Calculated properties

compound	space group	system	method	remark	result	expt.
ordered YSc0.5Al0.5N2	No. 65	-	LMBJ	-	conduction-band effective mass 0.37 m₀	-
SbTe3	No. 63	-	BEEF-vdW	-	atomic volume 34.0 Å³/atom	-
ordered LuMo0.5W0.5N3	No. 146	-	DFT (r2SCAN)	-	computed VBM–CBM gap 1.66 eV	-
wolframite-type MnMoO4	No. 13	constrained to the MgMoO4 lattice	DFT (r2SCAN)	-	net magnetic moment μ 0.83 Bohr magnetons per atom	-
La2Pt4InCd3	P-4m2	-	DFT (r2SCAN)	doubtful	DOS near EF (about ±0.2 eV) 0.512 states/eV per atom	-
ordered Hf0.2Ti0.8W	No. 123	-	DFT (PBEsol)	-	computed VBM–CBM gap 0.00 eV	-
Sr2MgO2I2	No. 12	-	DFT (PBEsol)	-	atomic volume 24.2 Å³/atom	-
LaFe2Pb	No. 194	-	DFT (PBEsol)	-	computed VBM–CBM gap 0.00 eV	-
Be4CdSnS6	No. 10	-	DFT (PBEsol)	-	computed VBM–CBM gap 0.00 eV	-
CeAuGe	No. 186	biaxial ε∥ = -1.6%, (11-20) plane	DFT (r2SCAN)	-	spin polarization ratio near the Fermi energy 96.59 %; largest local spin magnetic moment μ_spin 0.752 μ_B	unstrained CeAuGe (P63mc): ordered moment = 1.05 μB (for Ce, 1.5 K, neutron powder diffraction)
TiMo3	R-3m	-1.5% biaxial strain in the (11-20) plane	EAM (force field)	-	E_strain 8.902 meV atom⁻¹; average in-plane normal stress (+ tensile, − compressive) -6.115 GPa	-
Ba2SrI6	P-62m	-	hybrid DFT (HSE06)	-	atomic volume 40.8 Å³/atom	-
rock salt CdO	-	-	r2SCAN+D3(BJ)	-	atomic volume 13.0 Å³/atom	volume = 12.94 Å³/atom (diffraction)
Ni3Ag6In2	No. 12	-	DFT (r2SCAN)	-	bulk modulus K 121 GPa	-
BeTl2GeTe4	No. 42	-	Hartree-Fock	-	computed VBM–CBM gap 4.68 eV	-
CuZnAs	No. 186	biaxial ε∥ = -1.5%, (11-20) plane	DFT (LDA)	-	DOS near EF (about ±0.2 eV) 0.061 states/eV per atom	-
BeCdPb2As4	I-4	-2.4% uniaxial strain along [110]	DFT (r2SCAN)	-	DOS near EF (about ±0.2 eV) 0.056 states/eV per atom; E_strain 3.788 meV atom⁻¹; tension-positive uniaxial stress -1.883 GPa	-
Pb2Se3	No. 167	biaxial ε∥ = +1%, (0001) plane	r2SCAN+rVV10	-	atomic volume 30.6 Å³/atom	-
WIr8	No. 139	-	DFT (PBEsol)	-	elastic stiffness coefficient c33 622.1 GPa; elastic stiffness coefficient c44 283.5 GPa; Poisson's ratio νH in the Hill approximation 0.242; longitudinal wave speed cL in a polycrystal 5.575 km s⁻¹; transverse elastic wave velocity in the polycrystal 3.253 km s⁻¹; Debye temperature derived from elastic moduli 443.7 K	-
Mn5Fe3	Cmmm	-	MEAM (force field)	-	bulk modulus K 148 GPa	-
ordered In0.75Ga0.25As0.75P0.25	No. 123	biaxially strained by +2.4% in the (001) plane, cell otherwise fixed	PBEsol+D3(BJ)	-	DOS near EF (about ±0.2 eV) 0.594 states/eV per atom	-
Ba3In2As2P2	Cm	+1.5% biaxial strain in the (001) plane, other dimensions held	DFT (r2SCAN)	-	computed VBM–CBM gap 0.41 eV	-
Hf2Co6B	No. 225	-	DFT (PBEsol)	-	atomic volume 11.4 Å³/atom	-
WCo4Pd4	No. 8	-	DFT (PBEsol)	-	net magnetic moment μ 0.59 Bohr magnetons per atom	-
Cs2AlGaS4	C2	-	DFT (PBEsol)	-	ρ 3.000 g/cm³; mean nearest-neighbor separation 2.575 Å; lattice parameter along the a axis 12.48 Å; b 7.382 Å; length of lattice vector c 5.921 Å; angle β between the conventional lattice vectors a and c 95.13 °	-
Ta6NbWC4N4	No. 42	-	DFT (PBEsol)	-	atomic volume 10.8 Å³/atom	-
V5RuGe2	No. 115	-2.4% [100] uniaxial strain	HSE03	-	computed VBM–CBM gap 0.00 eV	-
SbAlCl6	No. 12	biaxial ε∥ = +0.5%, (010) plane	r2SCAN+D3(BJ)	-	E_strain -0.049 meV atom⁻¹; average in-plane normal stress (+ tensile, − compressive) 0.051 GPa	-
LiNi2	No. 227	-	SevenNet-0 (machine-learned potential)	-	polycrystalline shear modulus in the Voigt-Reuss-Hill approximation 49.00 GPa; Young's modulus E in the Hill approximation 132.5 GPa; elastic stiffness coefficient c11 188.2 GPa; elastic stiffness coefficient c12 129.4 GPa; elastic stiffness coefficient c44 68.97 GPa; Poisson's ratio νH in the Hill approximation 0.352	-
Ga6P2AsSb3	No. 156	biaxial ε∥ = +2%, (0001) plane	hybrid DFT (HSE06)	-	computed VBM–CBM gap 0.21 eV	-
Sc4TiCd5	No. 123	biaxial ε∥ = -1%, (110) plane	DFT (PBEsol)	-	out-of-plane strain ε⊥ for the (110) orientation 0.602 %	-
As2S2Se	No. 160	biaxial ε∥ = -0.5%, (0001) plane	HLE17	-	conduction-band effective mass 0.23 m₀	-